1. hexagonal lanthana, ε$_{biax}$ = +3% in the (0001) plane: revPBE lowest optical phonon at the zone centre (negative if imaginary) 92.13 cm⁻¹, mean electronic relative permittivity 4.770, long-wavelength refractive index (mean over directions) 2.184, birefringence (extraordinary less ordinary index) -0.001 [experimental value: unstrained La2O3 (P-3m1): electronic permittivity = 4 (refractive index squared), refractive index = 1.89 (at 2000 nm)]
2. AlNaCs2Cl6 (No. 225): DFT (PBEsol) mean electron effective mass 0.43 electron masses
3. CdAlInTe$_{4}$ (I-4), under 2 GPa: DFT (PBE) volume 33.1 Å³ per atom
4. PdNiAg$_{2}$ (Pmmm), treated as non-magnetic: DFT (PBE) energy relative to the ferromagnetic start 4.41 meV per Ni atom
5. LaB6 (Pm-3m), at 6 GPa: DFT-LDA lowest optical phonon at the zone centre (negative if imaginary) 203.4 cm⁻¹
6. Sr$_{2}$ZrTiO$_{6}$ (Fm-3m), in the unit cell of Ba$_{2}$ZrTiO$_{6}$: DFT (PBEsol) lowest optical phonon at the zone centre (negative if imaginary) -123.9 cm⁻¹
7. FePtCdPb (P4mm): DFT (PBEsol) density 13.29 g/cm³, mean distance to the nearest neighbour 2.812 Å, lattice constant a 3.336 Å, lattice constant c 6.407 Å, mean distance from the Pt site to its 14 nearest neighbours 3.047 Å
8. AlBN$_{2}$ (Amm2), under 2 GPa: HSE06@PBE calculated band gap 4.50 eV
9. yttrium monotelluride (YTe) (P-6m2), ε$_{biax}$ = +1.5% in the (0001) plane: MACE-MPA-0 (machine-learned potential) (remark: without LO-TO splitting) highest zone-center phonon frequency 136 cm⁻¹
10. niobium gallium carbide MAX phase: PET-OMat-S (machine-learned potential) volume 14.8 Å³ per atom
11. TaW$_{2}$MoN$_{4}$ (P-3m1): MACE-MPA-0 (machine-learned potential) shear modulus (Hill average) 184.4 GPa, Young's modulus (Hill average) 483.1 GPa, elastic constant C11 655.7 GPa, elastic constant C12 337.2 GPa, elastic constant C13 257.9 GPa, elastic constant C33 793.3 GPa
12. WReO6 (P4/mmm), started as Pmm2: DFT (PBEsol) density of states within about 0.4 eV of the Fermi level 0.166 states/eV per atom, energy relative to the P4/mmm structure 0.00 meV/atom
13. WSeTe (Pm), ε$_{biax}$ = +2% in the (001) plane: PBE+D3(BJ) lattice constant a 6.217 Å, lattice constant b 3.436 Å, lattice constant c 13.07 Å, density 9.332 g/cm³, mean distance to the nearest neighbour 2.648 Å, shortest distance from Te to its first shell of neighbours 2.704 Å
14. NaSb (P2$_{1}$/c), [100] axis strained uniaxially by +1.5%: DFT (PBE) longest distance from Sb to its first shell of neighbours 3.432 Å, mean transverse strain -0.494 %
15. Pt$_{4}$GeSi$_{3}$ (Pm): DFT (PBEsol) volume 15.3 Å³ per atom
16. PbBiSbSe$_{4}$ (R3m): DFT-LDA formation energy -0.37 eV per atom
17. wurtzite mercury selenide: SevenNet-0 (machine-learned potential) volume 30.9 Å³ per atom [experimental value: HgSe (F-43m): volume = 27.98 Å³/atom (diffraction)]
18. alpha-aluminium fluoride: optB88-vdW volume 10.7 Å³ per atom [experimental value: volume = 10.90 Å³/atom (diffraction)]
19. SnSiC$_{2}$ (P-4m2): MACE-MPA-0 (machine-learned potential) volume 13.3 Å³ per atom
20. CoNi2Ge6 (I4/mmm), +1% biaxial strain in the (001) plane, other dimensions held: DFT (PBEsol) density of states within about 0.2 eV of the Fermi level 0.403 states/eV per atom, energy relative to the unstrained cell 2.489 meV/atom, mean in-plane stress, positive in tension 2.479 GPa
21. K2MgFeF6 (C2/m): PET-OMat-S+D3(BJ) (machine-learned potential) volume 13.8 Å³ per atom
22. barium hexaboride (BaB$_{6}$) (Pm-3m): SevenNet-l3i5 (machine-learned potential) lowest optical phonon at the zone centre (negative if imaginary) 186.8 cm⁻¹
23. Lu$_{2}$ScInN$_{4}$ (R3m): DFT (PBE) mean electron effective mass 0.38 electron masses
24. SnPtS$_{4}$, nanosheet, in the unit cell of SnPtSe$_{4}$: DFT (PBEsol) mean distance to the nearest neighbour 2.443 Å, height between the outermost atoms 2.648 Å, mean distance from the S site to its 3 nearest neighbours 2.515 Å